DFT results

formula & space group & case & method & remark & result & measured \\
\hline
Ga3As2PO12 & C2 & - & PBEsol & - & incompressibility 35 GPa & - \\
wurtzite GaP & P6_3mc & - & MACE-MPA-0 (machine-learned potential) & - & incompressibility 81 GPa & GaP (F-43m): bulk modulus = 88.7 GPa \\
(11-20) 2H-GaSb surface & - & 10.8 Å thick film & HSE06@PBE & - & CBM depth below vacuum 3.65 eV & GaSb (cubic, F-43m): electron affinity = 4.06 eV (300 K) \\
Fe3Ni3Se8 & P-1 & - & LDA & - & unit-cell parameter a 3.517 Å; unit-cell parameter b 6.026 Å; c lattice constant 10.63 Å & - \\
Ge3Si3N8 & R3 & point defect In_Si, 1/6 substitution & SCAN & doubtful: it includes the strain energy of another functional's geometry & ΔE_sub 4.29 eV & - \\
BN & Fmm2 & sheet, 3 layers & PBE & - & computed electronic band gap 3.85 eV & BN (hexagonal, P63/mmc): band gap = 5.9 eV (monolayer, 298 K, approximate value) \\
MoSSe & P-3m1 & point defect Mo_i^{0}, 24-atom simulation cell, with respect to the elemental phases & PET-OMat-S+D3(BJ) (machine-learned potential) & - & formation enthalpy 0.79 eV & - \\
zinc-blende GaAs & F-43m & neutral Ga vacancy, 32-atom cell, As-rich & SevenNet-l3i5 (machine-learned potential) & - & formation enthalpy 1.42 eV & - \\
CsRbCl2 & P4/mmm & point defect Ba_Rb, +2% biaxial strain in the (001) plane, 1/8 doping & PBE+D3(BJ) & - & computed largest E_g near the Fermi energy 4.557 eV; computed occupied-unoccupied gap 0.000 eV & - \\
Ga2AlAsSb2 & P3m1 & (11-20) surface, 8.6 Å film & PBE & - & CBM depth below vacuum 3.93 eV & - \\
NbSe2 & P6_3/mmc & free-standing 2D crystal, 4-layer-thick film & LDA & doubtful & E_vac − E_F 5.84 eV & - \\
NbTi3Si4 & Pmmm & neutral Si vacancy (site 2 of 2), 32-atom cell & PBEsol & - & density of states N(E) averaged over approximately E_F ± 0.4 eV 0.662 states/eV per atom & - \\
MnNiO2 & P4/mmm & (110) surface, 6.5 Å film & rigid-ion Morse (force field) & not the ground state & E_surf 0.97 J m-2 & - \\
SnPtS4 & P2/m & free-standing 2D crystal, 1 ML & PET-MAD-S 1.6+D3(BJ) (machine-learned potential) & - & energy of cleavage 0.38 J m-2 & - \\
Ga2PAs & R3m & In substituting for Ga (next to 4 As), 1 in 16 & HSE06@PBE & - & computed largest E_g near the Fermi energy 1.633 eV; computed occupied-unoccupied gap 1.633 eV & undoped GaP0.5As0.5 (alloy, F-43m): band gap = 2.05 eV \\
(0001) hexagonal-diamond Ge surface & P6_3/mmc & slab thickness 6.7 Å, H-passivated & rSCAN & doubtful: it includes the strain energy of another functional's geometry & surface energy referenced to the bulk and molecular H2 0.251 J m-2 & - \\
(311) fcc Rh surface & - & 8.0 Å thick film & PBEsol & - & E_vac − E_F 4.95 eV & Rh (Fm-3m): work function = 4.98 eV (thermionic) \\
(11-20) Al2CO surface & P-6m2 & 6.9 Å thick film & r2SCAN & - & computed lowest direct band-gap energy E_dir 2.872 eV & - \\
TaNbAsP & P3m1 & - & MACE-MPA-0 (machine-learned potential) & - & Voigt–Reuss–Hill shear modulus 107.3 GPa; isotropic Young's modulus in the Voigt–Reuss–Hill (VRH) scheme 269.7 GPa; elastic stiffness constant C11 269.6 GPa; elastic stiffness constant C12 109.5 GPa; elastic stiffness constant C13 132.3 GPa; elastic stiffness constant C33 413.1 GPa & - \\
(110) rock-salt LiCl surface & Fm-3m & 3.6 Å thick film & r2SCAN & - & average nearest-neighbor distance ⟨d_NN⟩ 2.295 Å; slab thickness between the outermost nuclei 1.927 Å; minimum distance between any two atoms 2.295 Å & - \\
Sc3AlN4 & P2/c & - & TPSS & doubtful: it includes the strain energy of another functional's geometry & E_f -1.77 eV atom⁻¹ & - \\
Ce2RuFeSi2 & P-4m2 & - & r2SCAN & doubtful & magnetization M 0.20 μB per atom & - \\
NaGa4 & - & (100)-cut slab, approx. thickness 8 Å, Si instead of the outermost Ga & r2SCAN & doubtful & density of states N(E) averaged over approximately E_F ± 0.2 eV 0.279 states/eV per atom & - \\
MgAg & Pm-3m & (110) surface, 11.4 Å film & revPBE & - & computed electronic band gap 0.00 eV & bulk MgAg (Pm-3m): band gap = 0 eV (metallic, no gap) \\